Calculated properties

Crystal, Symmetry, Theory, Remark, Cell volume per atom [Å3/atom], expt.
KAg2SbS3, P-1, DFT-LDA, -, 23, "volume 24.70 Å³/atom (293 K, diffraction)"
LuSi (lutetium silicide), Cmcm, "PET-OMat (a learned potential that was trained on PBE), at its own relaxed structure and not DFT's", -, 20, -
CdCl2-type CoCl2, R-3m, GGA-PBEsol, -, 21, volume 21.09 Å³/atom (diffraction)
MnPS3, C2/m, RPBE, it relaxed far from the starting structure, 27, -
Ba2YInTe5 (barium yttrium indium telluride), Cmc2_1, PBE+D3, -, 35, "volume 35.49 Å³/atom (153 K, diffraction)"
CsSmCdSe3, Cmcm, rev-vdW-DF2, -, 32, "volume 31.66 Å³/atom (153 K, diffraction)"
orthorhombic LaInO3, Pnma, PBE0, -, 14, "volume 13.97 Å³/atom (295 K, diffraction)"
C15 HfZn2, Fd-3m, vdW-DF2, -, 18, volume 16.34 Å³/atom (diffraction)